MoCo2 (Fd-3m), +1.5% uniaxial strain along [001]; PBEsol; density of states within about 0.2 eV of the Fermi energy 1.646 states/eV per atom; spin polarization P close to the Fermi level -22.47 %; maximum atom-resolved spin moment 0.627 μB; E_strain 2.560 meV atom⁻¹; tension-positive uniaxial stress 4.710 GPa
ScAl3O6 (R3), -1.5% biaxial strain parallel to (0001); rSCAN; computed lowest direct band-gap energy E_dir 6.025 eV
ordered KI0.5Br0.5 (P4/mmm); r²SCAN+D4; electron effective mass m* 0.33 mₑ
MgYAuCd (F-43m), same cell size and shape as MgYAuIn; LAK; density of states within about 0.2 eV of the Fermi energy 0.465 states/eV per atom; mean carrier speed at the Fermi energy 6.746 10⁵ m/s
SrPbO2 (P4/mmm); PBEsol (remark: doubtful); softest optical mode frequency at q = 0 (negative if unstable) -140.8 cm^-1
BeGeCTe (I2_12_12_1), +3% biaxial strain parallel to (010); PBEsol; d_max from Te to its first coordination shell 2.636 Å; out-of-plane strain ε⊥ for the (010) orientation -3.565 %
TiVMnFe (P4mm), under 10 GPa; PBEsol; average volume per atom 12 Å³/atom
Li2GeTeO6 (R3), +2% biaxial strain in the (0001) plane; PBE+D3(BJ); hole effective mass (harmonic mean over directions) 2.399 mₑ
Ba3ZrTi2O9 (Pmm2); rev-vdW-DF2 (remark: doubtful); hole effective mass (harmonic mean over directions) 1.243 mₑ
antimony trisulfide (R-3m), -0.5% biaxial strain parallel to (0001); PBE+D3(BJ); E_strain 0.402 meV atom⁻¹; mean in-plane stress σ∥ (positive = tensile) -0.554 GPa
In3PSb2 (P3m1); PET-MAD-S 1.6 (machine-learned potential); formation energy per atom -0.2 eV/atom
SrMg (Pm-3m); LDA; average volume per atom 34 Å³/atom
CaMgNH (I4_1md); r²SCAN0; computed lowest direct band-gap energy E_dir 3.788 eV
ordered In0.75Ga0.25P (P3m1), [1-100] axis strained uniaxially by -1%; LDA; computed lowest direct band-gap energy E_dir 0.297 eV [experiment: In0.75Ga0.25P (P63mc): band gap = 1.6 eV (nanostructure, 10 K, photoluminescence assigned to band-to-band emission)]
RhNi2 (P-3m1); r²SCAN+rVV10; density of states within about 0.2 eV of the Fermi energy 1.024 states/eV per atom; mean carrier speed at the Fermi energy 3.767 10⁵ m/s; spin polarization P close to the Fermi level -63.92 %; maximum atom-resolved spin moment 0.868 μB
IrCoSi2 (P21); PBEsol; lattice constant a 4.568 Å; lattice parameter b 4.599 Å; lattice parameter c 4.584 Å; density 10.60 g/cm^3; ⟨dNN⟩ 2.362 Å; angle β between the conventional lattice vectors a and c 90.09 degrees
Ta6Mo (C2/m), +3% uniaxial strain along [010], other dimensions held; PBEsol; ⟨dNN⟩ 2.798 Å; minimum distance from Mo to its nearest neighbors 2.776 Å; d_max from Mo to its first coordination shell 2.809 Å
Sn2Ge3S2Te3 (Cm), [010] axis strained uniaxially by -2.4%; PBEsol; average volume per atom 25 Å³/atom
ordered Sn0.5Ge0.5O2 (Cmmm), -1.5% biaxial strain parallel to (010); CHGNet 0.3.0 (machine-learned potential) (remark: without LO-TO splitting); maximum zone-center phonon frequency (no LO-TO splitting) 742 cm^-1
Fe3SbO7 (R3m); CHGNet 0.3.0 (machine-learned potential); bulk modulus 87 GPa
WSn3Te8 (P-6m2); rVV10; softest optical mode frequency at q = 0 (negative if unstable) -38.18 cm^-1
Ca2TiNbO6 (P4/mmm); PBEsol; softest optical mode frequency at q = 0 (negative if unstable) -28.22 cm^-1
Hf3ZrCN3 (Pm), +2.4% uniaxial strain along [100]; rev-vdW-DF2; computed band gap Eg 0.0 eV
MgB2TiO6 (R-3); SevenNet-0 (machine-learned potential); average volume per atom 9 Å³/atom
sodium hydrogen selenate (P2_1/c), [001] axis strained uniaxially by -1.2%; r2SCAN; average volume per atom 13 Å³/atom [experiment: unstrained NaHSeO4 (P21/c): volume = 13.01 Å³/atom (diffraction)]
ordered In0.5Al0.5N (Pmn2_1); PBEsol (remark: doubtful); static dielectric constant κ 11
carbon (Ia-3); GFN1-xTB (tight binding); softest optical mode frequency at q = 0 (negative if unstable) 791.2 cm^-1
ZrPtGe (F-43m); PET-MAD-S 1.6 (machine-learned potential); shear modulus (VRH average) 52.71 GPa; VRH Young's modulus 140.8 GPa; elastic tensor component C11 193.8 GPa; elastic tensor component C12 117.2 GPa; elastic tensor component C44 65.28 GPa; VRH Poisson's ratio 0.336
TaTiW2 (P2/m); AM05; density of states within about 0.2 eV of the Fermi energy 1.139 states/eV per atom; mean carrier speed at the Fermi energy 3.902 10⁵ m/s
B1 lead telluride; PBE; average volume per atom 35 Å³/atom [experiment: volume = 33.60 Å³/atom (diffraction)]
Ti5Se4 (I4/m), -0.75% biaxial strain in the (001) plane; PBE; average volume per atom 18 Å³/atom
FeCoF4 (Cmmm); HSE06; maximum atom-resolved spin moment 3.731 μB